Within PBEsol, Ge5 S1 Se3 Te1 in R3m, no. 160 (under 8 GPa) is found to have a computed E_gap of 0.00 eV.
Cu1 Sb3 Ta2 in P-4m2, no. 115 was studied in HSE12+SOC, where its computed E_gap equals 0.00 eV.
Sc3UCo6Ge2 in P3m1 (+3% biaxial strain in the (0001) plane) was studied in HISS, where its computed E_gap equals 0.00 eV.
Within HSE06+D3(BJ), C14H16Cl2N2O6 in P-1 (at 4 GPa) is found to have a computed E_gap of 2.36 eV.
Within revM06, Cd1 Cl6 K4 in R-3c, no. 167 (-3% (0001) biaxial strain) is found to have a computed E_gap of 6.96 eV.
Ir1 Mo1 Rh1 W1 in Pmmm, no. 47 was studied in rev-vdW-DF2, where its computed E_gap equals 0.00 eV.
Within HSE06, Fe3Co4Pd3 in P3m1 is found to have a computed E_gap of 0.00 eV.
Fe1 Hf2 Re3 in R-3m, no. 166 was studied in PBEsol, where its computed E_gap equals 0.00 eV.
Within HSE06+D3, C6H4BrNO in P21/c is found to have a computed E_gap of 4.21 eV.
NbCu2 in Fd-3m was studied in HSE06, where its computed E_gap equals 0.00 eV.
Within PBEsol, Y2Ag2MgGa2 in P1 (Cm order) is found to have a computed E_gap of 0.00 eV.
Mn1 N2 Se2 in C2/m, no. 12 (magnetic ordering: 120° spiral) was studied in rev-vdW-DF2, where its computed E_gap equals 0.00 eV.
Within HISS+SOC, Au1 Co1 O2 in P6_3/mmc, no. 194 ([0001] axis strained uniaxially by -0.75%) is found to have a computed E_gap of 1.71 eV.
Within HSE06, Ca4 Mg1 S6 Sr1 in C2/m, no. 12 is found to have a computed E_gap of 3.53 eV.
B1 Fe6 P2 in P-62m, no. 189 (FM spin arrangement) was studied in PBEsol, where its computed E_gap equals 0.00 eV.
Within HSE06, S1 Zr1 in P4/nmm, no. 129 is found to have a computed E_gap of 0.00 eV. In the lab, S1 Zr1 (NaCl type, Fm-3m) shows a band gap of 0 eV (a metal, no gap).
Within mTASK, GdOH in R-3m (+3% biaxial strain in the (0001) plane, other dimensions held) is found to have a computed E_gap of 4.68 eV.
Er1 Os2 in Fd-3m, no. 227 was studied in HSE06, where its computed E_gap equals 0.00 eV.
HfZr2TiN4 in Pmmm was studied in PBEsol, where its computed E_gap equals 0.00 eV.
Ir1 Mo1 Ni1 in P2_1/m, no. 11 (-1.5% (001) biaxial strain) was studied in HSEsol, where its computed E_gap equals 0.00 eV.
Within HSE06, Ag1 Lu1 S2 in I4_1md, no. 109 is found to have a computed E_gap of 1.88 eV.
Within M06-HF, Hg2 Mg1 Te5 Zn2 in C2, no. 5 is found to have a computed E_gap of 5.79 eV.
delafossite CuGaO2 in R-3m (+1.5% uniaxial strain along [11-20], other dimensions held) was studied in HSE06, where its computed E_gap equals 2.35 eV. As measured, unstrained CuGaO2 (R-3m) has a band gap of 2.55 eV (powder, optical absorption).
As1 Ir1 Te1 in Pca2_1, no. 29 ([010] axis strained uniaxially by -2.25%) was studied in optB88-vdW, where its computed E_gap equals 0.81 eV.